epsilon-dititanium nitride, H_{i}^0, 24-atom cell, Ti-rich growth conditions; PET-MAD-S 1.6 (machine-learned potential); formation energy -0.30 eV
3R-CaSi2 [R-3m], (10-11) surface, 9.7 Å film; DFT (PBEsol); DOS within ~0.2 eV of E_F 0.533 states/eV per atom
tetragonal potassium tetrabromopalladate [P4/mmm, No. 123]; DFT (r2SCAN); mean atomic volume 34.1 A^3/atom [experiment: volume 33.79 Å³/atom (diffraction)]
trigonal SnSSe [P3m1, No. 156], two-dimensional crystal, 4-layer stack; hybrid DFT (HSE06) (remark: doubtful); E_vac − E_VBM 6.80 eV